At the optB88-vdW level, the point defect As_Sb in Ca2BiSbO6 (R-3) (1 of 4 replaced) shows a calculated widest band gap in the vicinity of the Fermi level of 2.233 eV and a calculated occupied-unoccupied gap of 2.233 eV.
At the r2SCAN+SOC level, PtPd2Au (C2/m) shows a density of states within about 0.4 eV of the Fermi energy of 1.149 states/eV per atom.
At the mBEEF level, the ThCd2 (10-11) surface (P6/mmm) (slab thickness = 13.3 Å) shows an electron work function of 3.62 eV.
At the r2SCAN level, the point defect Mn_Nb in Ba2LaNbO6 (C2/m) (1 of 4 replaced) shows a net magnetic moment of the simulation cell (spin only) of 2 μB and a maximum atom-resolved spin moment of 2.263 μB.
At the PBEsol level, the point defect V_In⁰ in SrAu4ZnIn (I-4m2) (calculated in a cell of 28 atoms) shows a density of states within about 0.4 eV of the Fermi energy of 0.314 states/eV per atom.
At the PBEsol level, Co5Cu2 (R-3m) shows an E_form of 0.07 eV per atom.
At the PBEsol level, In7PbO12 (P1) (intermediate defect pair) (remark: doubtful: the reference from which the result counts may be unsound) shows an E_int of the pair (< 0 for attraction) of -0.179 eV.
At the r2SCAN level, Cu3Nb2O8 (P-1) (remark: not the ground state) shows a calculated widest band gap in the vicinity of the Fermi level of 1.110 eV and a calculated occupied-unoccupied gap of 0.715 eV. Experimentally, Cu3Nb2O8 (P-1) has a band gap of 2.5 eV (film, 145 nm, 295 K, UV-vis absorption edge).
At the PBEsol level, the point defect V_Zr⁰ (site 2 of 4) in HfZr4NbN6 (P3m1) (calculated in a cell of 36 atoms) shows a density of states within about 0.4 eV of the Fermi energy of 0.303 states/eV per atom.
According to PBEsol, the point defect Al_Pt (site 4 of 7) in MnCo3Pt7Ni5 (Imm2) (7.14% Al-doped) has an a of 3.761 Å, a b-axis length of 3.777 Å, a lattice parameter c of 28.46 Å, a mean distance between the dopant and its 12 nearest neighbours of 2.565 Å and a change in average atomic volume of -0.809 %.
At the PET-MAD-S 1.6 (machine-learned potential) level, the point defect Nb_W in WSi4C5 (R3m) (1 of 4 replaced) shows a substitution energy of -0.89 eV.
According to PBEsol, the Sc5SiTe4 (100) surface (I4/m) (slab thickness = 13.6 Å) has a calculated electronic band gap of 0.00 eV.
According to PBEsol, the point defect Pb_As (8-fold site) in Ta2As3P (C2/m) (1 of 18 replaced) has a density of states within about 0.4 eV of the Fermi energy of 0.222 states/eV per atom.
According to LDA, an isolated sheet of HfS2Br2 (C2/m) (2 layers thick) has an EA of 4.62 eV.
At the r2SCAN+SOC level, the Mg3Ag2Ga9 (010) surface (C2/m) (slab thickness = 9.6 Å) (remark: doubtful: it includes the strain energy of another functional's geometry) shows a surface energy of 0.94 J m-2.
At the PET-OMAD-S (machine-learned potential) level, the CrB-type vanadium monoboride (100) surface (slab thickness = 7.5 Å) shows a surface energy of 4.33 J m-2.
According to r2SCAN+SOC, the TiTaWAl (110) surface (P4mm) (slab thickness = 11.5 Å) has a surface energy of 2.47 J m-2.
According to LDA, a neutral Cl vacancy in Rb2TcCl6 (Fm-3m) (36-atom cell) has a density of states within about 0.4 eV of the Fermi energy of 0.780 states/eV per atom.
At the MGGAC level, the InAl4N5 (100) surface (I-4) (slab thickness = 7.1 Å) shows an EA of 4.93 eV.
At the HSE06 level, K2CaSn2S4 (C2/m) shows an a of 16.25 Å, a b-axis length of 4.061 Å, a lattice parameter c of 10.69 Å, a density ρ of 2.828 g/cm³, a mean NN distance of 2.705 Å and a lattice angle β of the conventional cell of 126.3 deg.
At the r2SCAN level, the Hf2V2C3 (001) surface (C2/m) (slab thickness = 5.0 Å) shows an electron work function of 4.01 eV.
According to mBEEF, BaSrTaNbO6 (F-43m) has a reflectivity at 589 nm of 44.48 %, a n at 589 nm of 0.339, a k (589 nm) of 0.806, a n at 193 nm of 2.405 and a k (193 nm) of 1.201.
According to HSE12s, the Y2Rh2Zn (100) surface (C2/c) (slab thickness = 9.5 Å) has a density of states within about 0.2 eV of the Fermi energy of 0.496 states/eV per atom.
According to SevenNet-l3i5 (machine-learned potential), Co2Sn3 (P6_3/mmc) has a compression modulus of 104 GPa.
At the vdW-DF level, the point defect Pd_i⁰ in Hf2Pd (Fd-3m) (calculated in a cell of 24 atoms) shows a density of states within about 0.4 eV of the Fermi energy of 1.035 states/eV per atom.
At the PBEsol+DMFT level, the point defect Ni_Ag⁰ in AgNi2IO6 (R3) (calculated in a cell of 40 atoms) shows a maximum long-time d-shell magnetic moment in the paramagnetic phase of 1.868 μB and a largest instantaneous d-shell moment m_inst of 1.906 μB.
According to r2SCAN+D3(BJ)-ATM, the point defect V_S⁰ (site 3 of 4) in ZrTi2SnS8 (P2/m) (relative to the pure elements, supercell of 24 atoms) has a defect formation energy of 2.12 eV.
At the AM05 level, the point defect Si_i⁰ in Ge4SiC (I-4m2) (calculated in a cell of 30 atoms) shows a density of states within about 0.4 eV of the Fermi energy of 0.076 states/eV per atom.
At the HSE12s level, the Sc2CuGa2 (100) surface (P4/mbm) (slab thickness = 6.4 Å) shows a density of states within about 0.2 eV of the Fermi energy of 0.724 states/eV per atom.
According to r2SCAN, the point defect V_Ir⁰ (site 1 of 3) in Hf2Ir5Pt (Pbam) (relative to the pure elements, supercell of 32 atoms) has a defect formation energy of 2.90 eV.
At the r2SCAN level, the (010) surface of CoNiSi2 (Pmc21) (5.8 Å film) shows a density of states within about 0.2 eV of the Fermi energy of 0.696 states/eV per atom.
At the r2SCAN level, Eu4NiPtCu2Al8 (Cm) shows a density of states within about 0.4 eV of the Fermi energy of 1.755 states/eV per atom, an electron spin polarization in an energy window around EF of 75.34 %, a maximum atom-resolved spin moment of 6.857 μB and a mixing enthalpy with respect to Amm2 Eu2PtCuAl4 and Amm2 Eu2NiCuAl4 of 0.894 meV per atom.